{"compound": "NaAgPbSnCl₆", "space_group": "R3", "method": "DFT (PBEsol)", "calculated Eg [eV]": 2.97}
{"compound": "ilmenite-type sodium manganese trichloride", "method": "DFT-LDA", "mean atomic volume [Å^3/atom]": 21.4, "expt.": "volume = 23.36 Å³/atom (diffraction)"}
{"compound": "SrSb₂SnO₆", "space_group": "R3", "method": "hybrid DFT (HSE06)", "calculated Eg [eV]": 4.21}
{"compound": "Y₃ScO₆", "space_group": "R3̄", "system": "under uniaxial strain of +1% in the [112̄0] direction", "method": "DFT (r2SCAN)", "mean atomic volume [Å^3/atom]": 14.2}
{"compound": "Ta₄Te₅Se₃", "space_group": "Cm", "method": "DFT-LDA", "remark": "doubtful: it includes the strain energy of another functional's geometry", "formation enthalpy [eV/atom]": -0.44}
{"compound": "RuRh₄Al₅", "space_group": "P4/m", "method": "hybrid DFT (HSE06)", "remark": "doubtful: it includes the strain energy of another functional's geometry", "formation enthalpy [eV/atom]": -1.31}
{"compound": "lithium metagallate (LiGaO₂)", "space_group": "I4̄2d", "method": "hybrid DFT (HSE06)", "mean atomic volume [Å^3/atom]": 10.8, "expt.": "LiGaO2 (Pna21): volume = 10.75 Å³/atom (diffraction)"}
{"compound": "ScIn₃GaN₅", "space_group": "R3m", "method": "PET-MAD-S 1.6 (machine-learned potential)", "remark": "without LO-TO splitting", "highest optical phonon frequency at Γ [cm⁻¹]": 674}
{"compound": "HfZrTi₂As₂", "space_group": "I4mm", "system": "under 5 GPa pressure", "method": "TPSS", "DOS within ~0.2 eV of EF [states/eV per atom]": 0.487}
{"compound": "indium orthophosphate (InPO₄)", "space_group": "I4̄", "system": "with the lattice vectors of GaPO₄", "method": "hybrid DFT (HSE06)", "calculated Eg [eV]": 5.37, "expt.": "unstrained InPO4 (orthorhombic, Cmcm): band gap = 4.5 eV"}
{"compound": "InSbSeTe2", "space_group": "C2/m", "system": "+3% uniaxial strain along [010]", "method": "rVV10", "d_max from Se to its first coordination shell [Å]": 3.269, "mean strain normal to the load axis [%]": -1.095}
{"compound": "NbSiP", "space_group": "P4/nmm", "system": "[001], [110] shear strain component = +1.5%", "method": "DFT (r2SCAN)", "nearest-neighbor distance averaged over all atoms [Å]": 2.550, "shortest P–neighbor distance in the first coordination shell [Å]": 2.615, "d_max from P to its first coordination shell [Å]": 3.042}
{"compound": "Ru₄PtNi", "space_group": "Cmmm", "system": "with the lattice vectors of Fe₄PtNi", "method": "DFT-LDA", "DOS within ~0.2 eV of EF [states/eV per atom]": 0.851}
{"compound": "Li6AsO5I", "space_group": "F-43m", "method": "HSE06+BSE", "refractive index at 589 nm including excitonic effects": 1.875}
{"compound": "MgCuP", "space_group": "P4/nmm", "method": "DFT (r2SCAN)", "remark": "without LO-TO splitting", "highest optical phonon frequency at Γ [cm⁻¹]": 346}
{"compound": "AgAlSe2", "space_group": "P-4m2", "system": "+1.5% biaxial strain in the (001) plane", "method": "r2SCAN+SOC", "calculated minimum vertical band gap [eV]": 1.164, "expt.": "unstrained AgAlSe2 (I-42d): band gap = 2.55 eV"}
{"compound": "InAl₂GaP₂Sb₂", "space_group": "Pm", "method": "HISS", "calculated Eg [eV]": 1.12}
{"compound": "2H-SiGe", "system": "under 6 GPa pressure", "method": "PBEsol on HSE06 bands + spin-orbit coupling", "orientation-averaged electron mobility at room temperature [cm²/(V s)]": 642.2, "μe,ab (300 K) [cm²/(V s)]": 874.2, "μe along c at room temperature [cm²/(V s)]": 178.2}
{"compound": "Ge₄SSeTe₂", "space_group": "R3m", "method": "DFT (r2SCAN)", "density [g/cm³]": 5.427, "nearest-neighbor distance averaged over all atoms [Å]": 2.695, "a-axis lattice constant [Å]": 4.023, "unit cell dimension c [Å]": 43.01, "average distance from the Ge site to its 6 nearest neighbors [Å]": 2.956}
{"compound": "Ag₂ZnGeTe₄", "space_group": "I4̄2m", "method": "HSEsol", "remark": "doubtful", "calculated Eg [eV]": 0.35}
{"compound": "iron monoboride (FeB)", "space_group": "Cmcm", "system": "-1.2% isotropic strain within the (001) plane", "method": "hybrid DFT (HSE06)", "remark": "doubtful", "strain-induced change in total energy [meV per atom]": 2.477, "mean in-plane stress (negative in compression) [GPa]": -4.532}
{"compound": "MnBeZn2O4", "space_group": "I-42m", "system": "-2.4% uniaxial strain along [110], other dimensions held", "method": "r2SCAN+rVV10", "magnetic moment [μB/atom]": 0.62}
{"compound": "ZrHfGe₂Sb₂", "space_group": "P4mm", "method": "hybrid DFT (HSE06)", "mean atomic volume [Å^3/atom]": 20.7}
{"compound": "YZn₂Al₃", "space_group": "P6/mmm", "method": "DFT (r2SCAN)", "density [g/cm³]": 4.649, "nearest-neighbor distance averaged over all atoms [Å]": 2.695, "a-axis lattice constant [Å]": 5.478, "unit cell dimension c [Å]": 4.131, "average distance from the Zn site to its 6 nearest neighbors [Å]": 2.601}